Computed values

Zr2WC2 in R3m was studied in DFT-HSE06, where its volume equals 13.8 A^3/atom.
monoclinic Ag1 Cd3 Pt6 in No. 6 was studied in DFT-r2SCAN, where its volume equals 16.4 A^3/atom.
cubic ordered Hg₀.₂₅Zn₀.₇₅Se in No. 215 was studied in DFT-HSE06, where its lowest q = 0 optical phonon frequency ν_opt (minus sign if imaginary) equals 41.52 cm^-1.
Within DFT-HSE06, monoclinic Pd1 Pt5 in No. 12 is found to have an E_form of -0.02 eV atom⁻¹.
Within DFT-PBEsol, Ba3As2 in P-3m1 is found to have a theoretical density of 5.133 g/cm^3, an average nearest-neighbor distance of 3.300 Å, a unit cell dimension a of 5.529 Å and a mean first-shell distance at the Ba site of 3.502 Å. In the lab, Ba3As2 (phase not stated) shows a density of 4.1 g/cm³ (288 K).
RuB2-type osmium diboride was studied in DFT-r2SCAN, where its EPC constant λ equals 0.484 and its electron mean free path at room temperature equals 6.887 nm. Experimentally, it has an electron–phonon coupling constant of 0.5 (by McMillan's formula, inverted McMillan formula).
Within DFT-r2SCAN, orthorhombic Cl5 Sb1 Sr4 in No. 71 (remark: doubtful) is found to have a direction-averaged hole mass mh (harmonic mean) of 0.604 m_e.
orthorhombic Au1 Ca1 P1 in No. 63 was studied in DFT-HSE06, where its calculated bandgap energy equals 0.00 eV.
Ta₂GaC MAX phase in No. 194 was studied in DFT (LDA), where its E_form equals -0.59 eV atom⁻¹.
tetragonal Ru2 V3 W1 in No. 123 was studied in DFT-PBEsol, where its K0 equals 272 GPa.
cubic Ag1 Ti3 in No. 223 (-3% biaxial strain in the (001) plane) was studied in WC, where its density of electronic states g(E) within roughly 0.2 eV on either side of the Fermi level equals 1.233 states/eV per atom.
cubic platinum ditelluride in No. 205 was studied in DFT-r2SCAN, where its volume equals 24.5 A^3/atom. When PtTe2 (P-3m1) is measured, the volume is 24.43 Å³/atom (diffraction).